intermetallic MnCoNi2 [P4/mmm, tetragonal] by WC => magnetic moment 1.1 μB/atom
intermetallic TiCo2Pt [P4/mmm, tetragonal] by BEEF-vdW => magnetic moment 0.4 μB/atom
L10 FeNi by DFT (r2SCAN) => magnetic moment 1.8 μB/atom [expt.: Fe0.5Ni0.5 (alloy, Fm-3m): saturation moment per atom 1.69 μB (experimental value quoted from Swartzendruber et al.)]
VZn2Se2S2 [P-4, tetragonal], superlattice with 2/2 periodicity by optPBE-vdW => magnetic moment 0.1 μB/atom
intermetallic FeNi4 [I4/m, tetragonal] by DFT (PBEsol) => magnetic moment 1.0 μB/atom [expt.: Ni0.8Fe0.2 (alloy, Fm-3m): saturation moment per atom 1 μB]
SrIrO3 [Cmcm] by HSEsol => magnetic moment 0.2 μB/atom
intermetallic BaSrNi6 [R-3m, rhombohedral], superlattice with 2/2 periodicity by DFT (r2SCAN) => magnetic moment 0.2 μB/atom
intermetallic FePd2Ag [P4/mmm, tetragonal] by WC => magnetic moment 0.9 μB/atom
ZnMnSr2O2SeS [P3m1, trigonal], superlattice with 1/1 periodicity by hybrid DFT (HSE06) => magnetic moment 0.6 μB/atom
MgMnSe2 (magnesium manganese selenide) [P4/mmm, tetragonal], superlattice with 1/1 periodicity by WC (remark: not the ground state) => magnetic moment 1.2 μB/atom
intermetallic Co4NiAg [Amm2, orthorhombic] by DFT (r2SCAN) => magnetic moment 1.4 μB/atom
intermetallic Mn2Ir5Rh5 [Pmma, orthorhombic], superlattice with 2/2 periodicity by DFT (r2SCAN) => magnetic moment 0.3 μB/atom
intermetallic MoAu3 [I4/mmm, tetragonal] by DFT (r2SCAN) => magnetic moment 0.7 μB/atom
CrInFBrCl [Pmmm, orthorhombic], superlattice with 3/3 periodicity by DFT (PBEsol) => magnetic moment 0.8 μB/atom
V2FeRu [Pmma], 2 + 2 superlattice by DFT (PBEsol) => magnetic moment 0.3 μB/atom
Fe2Pt2NiAuCu2 [P-4m2], 1 + 1 superlattice by DFT (r2SCAN) => magnetic moment 1.0 μB/atom